Calculations on PdFe in R-3m with DFT-PBEsol yield a net magnetic moment of 1.6 μB/atom. As measured, PdFe (alloy, Fm-3m) has a saturation moment per atom of 1.685 μB (magnetic induction). With PBE0@PBE, we obtain for HfSn₃C₄ in No. 215 a theoretical band gap of 3.3 eV.